Compound & Space group & Case & Theory & Remark & Result & experiment \\
\hline
ordered SrZr$_{0.25}$Ti$_{0.75}$O$_3$ & Im$\bar{3}$m, No. 229 & - & SevenNet-0+D3(BJ) (machine-learned potential) & - & bulk modulus B$_0$ 172 GPa & - \\
Ca$_3$O$_8$P$_2$ & R$\bar{3}$m, No. 166 & - & DFT (PBEsol) & - & E$_f$ -3.0 eV atom⁻¹ & Ca3O8P2 (whitlockite, R3c): formation enthalpy = -4097.2 kJ/mol (298 K) \\
ordered MoSe$_{1.5}$Te$_{0.5}$ & Pmm2, No. 25 & neutral V$_{Te}$, supercell size: 24 atoms & HSE06@PBE & - & computed maximum bandgap in the neighbourhood of the Fermi energy 0.689 eV; computed HOMO-LUMO gap 0.689 eV & MoSe1.5Te0.5 (alloy, P63/mmc): optical gap = 1.42 eV (1 layer, photoluminescence peak) \\
Mg$_5$O$_6$Zn & P31m, No. 157 & neutral V$_{Mg}$ (site 1 of 2), 36-atom cell, chemical potentials of the pure elements & r2SCAN meta-GGA & - & formation enthalpy 9.3 eV & - \\
AuGaLi$_2$ & F$\bar{4}$3m, No. 216 & (1 1 0) face, 4.4 Å thick & WC & doubtful: it includes the strain energy of another functional's geometry & γ$_{surf}$ 0.9 J m-2 & - \\
dilithium cyanamide & I4/mmm, No. 139 & (1 0 0) face, 7.4 Å thick & PBE0@PBE & - & computed direct band gap 5.303 eV & - \\
rhombohedral bismuth triselenide & R$\bar{3}$m, No. 166 & two-dimensional crystal, 1L & HSE06@PBE & - & E$_{vac}$ − E$_{VBM}$ 6.3 eV & - \\
La$_3$N$_4$Y & Pm$\bar{3}$m, No. 221 & - & DFT (PBE) & doubtful: the cell and its end members may not have kept one structure & mixing energy relative to LaN and YN in the Fm$\bar{3}$m structure 57.67 meV per atom & - \\